Computed values

orthorhombic magnesium zinc oxide (MgZn6O7) (#44), biaxial ε∥ = +1%, (001) plane / rigid-ion Morse (force field) / atomic volume: 12 Å^3/atom
rhombohedral AuScSSe (#160) / PBE / atomic volume: 21 Å^3/atom
wurtzite AlSb (P63mc), +3% shear strain between [1-100] and [0001] / PBEsol / energy relative to the unstrained structure: 1.842 meV per atom / shear stress: 0.672 GPa
tetragonal strontium iron lead oxide (SrFe2PbO6) (#123), under 8 GPa / LDA (remark: doubtful) / electronic density of states near the Fermi level (within about 0.2 eV): 0.377 states/eV per atom
Cu2O (Pn-3m) / r2SCAN / atomic volume: 13 Å^3/atom [measured: volume 12.97 Å³/atom (diffraction)]
orthorhombic ordered W0.5Mo0.5O3 (#35), +0.5% [010] uniaxial strain / SevenNet-l3i5 (machine-learned potential) / atomic volume: 15 Å^3/atom
orthorhombic tantalum titanium nitride (TaTiN2) (#38) / MACE-MPA-0 (machine-learned potential) / Hill-averaged shear modulus GH: 142.0 GPa / polycrystalline Young's modulus (Hill): 372.1 GPa
trigonal FeNiAsBr (#156) / PBEsol / a-axis length: 3.459 angstrom / unit-cell edge length c: 6.171 angstrom / D_calc: 6.994 g/cm^3 / average nearest-neighbor distance: 2.431 angstrom
trigonal GeSSe (#156) / PBE+D3(BJ) (remark: doubtful) / elastic stiffness c11: 121.2 GPa
monoclinic TaWGe2Si2 (#5) / r2SCAN / electronic density of states near the Fermi level (within about 0.2 eV): 0.355 states/eV per atom
In2O3 (Pnma) / RPBE (remark: doubtful: it includes the strain energy of another functional's geometry) / formation energy per atom: -1.1 eV/atom [measured: In2O3 (Ia-3): formation enthalpy -222.47 kcal/mol (298 K)]
trigonal intermetallic TiTaWCo9 (#156), -2.4% [0001] uniaxial strain / r2SCAN / a-axis length: 5.072 angstrom / unit-cell edge length c: 6.031 angstrom / D_calc: 11.65 g/cm^3 / average nearest-neighbor distance: 2.472 angstrom / smallest first-neighbour distance of cobalt: 2.466 angstrom / maximum distance from Co to its first-shell neighbors: 2.558 angstrom